First-principles data

Q: What does DFT (PBEsol) give for MnSnTa2O8 (C2/m)?
A: The effective mass of electrons is 0.73 m_e.

Task: estimate the r2SCAN meta-GGA result for tetragonal ordered AlAs₀.₅Sb₀.₅ (P4/mmm) (at 4 GPa).
Answer: unit-cell edge length a 3.854 Å, c 5.401 Å, crystal density 5.188 g/cc, nearest-neighbor distance averaged over all atoms 2.700 Å, shortest center-to-vertex distance in the As coordination polyhedron 2.700 Å and longest As–neighbour distance in the first coordination sphere 2.725 Å

Q: What does DFT (PBEsol) give for CrB-type CuZr?
A: The electronic density of states near the Fermi level (within about 0.2 eV) is 0.939 states/eV per atom and the mean Fermi speed is 2.438 10⁵ m/s.

Task: estimate the DFT (PBEsol) result for monoclinic Fe₂CoNiB₄ (Pm) (+1% biaxial strain in the (010) plane).
Answer: unit-cell edge length a 3.978 Å, unit-cell edge length b 2.957 Å, c 5.256 Å, crystal density 7.321 g/cc, nearest-neighbor distance averaged over all atoms 1.948 Å and shortest center-to-vertex distance in the Co coordination polyhedron 2.093 Å

Q: What does PW91 give for tetragonal Pb₂CdSeTe₂ (I4mm) (+3% biaxial strain in the (001) plane, other dimensions held) (remark: doubtful)?
A: The electronic density of states near the Fermi level (within about 0.2 eV) is 0.048 states/eV per atom.

Q: What does r2SCAN meta-GGA give for monoclinic NaCrNbO₅ (C2/c)?
A: The maximum spin magnetic moment on a single atom is 1.820 μB.

Q: What does DFT-LDA give for orthorhombic ordered Hf₀.₅Ti₀.₅Si (Cmmm) (remark: doubtful)?
A: The mean Fermi speed is 4.172 10⁵ m/s.

Q: What does DFT (PBEsol) give for MgZnSiO4 (Imma) (-1.6% biaxial strain in the (001) plane)?
A: The unit-cell edge length a is 5.539 Å, the unit-cell edge length b is 5.667 Å, the c is 8.668 Å, the crystal density is 4.438 g/cc, the nearest-neighbor distance averaged over all atoms is 1.850 Å and the shortest center-to-vertex distance in the Zn coordination polyhedron is 2.017 Å.

Experimentally, LiC (Immm) has a volume of 11.99 Å³/atom (diffraction).
Q: What does PBE+D3 give for orthorhombic LiC (Immm)?
A: The mean atomic volume is 11 Å^3/atom.

Q: What does DFT (PBEsol) give for rhombohedral Ni₃Ag₃Sn₂ (R3m)?
A: The electronic density of states near the Fermi level (within about 0.2 eV) is 0.554 states/eV per atom.

Q: What does PET-OMat-S (machine-learned potential) give for orthorhombic ordered Al₀.₈In₀.₂N (Immm) (remark: without LO-TO splitting)?
A: The highest phonon wavenumber at q = 0 (without LO–TO splitting) is 746 cm-1.

Task: estimate the DFT (PBE) result for cubic scandium monoselenide (Fm3̄m) (on the lattice of YSe).
Answer: C44 17.75 GPa, ν (Hill average) 0.246, polycrystalline longitudinal sound velocity 4.052 km s⁻¹, speed of sound (shear waves, polycrystal) 2.351 km s⁻¹ and θD^el 269.2 K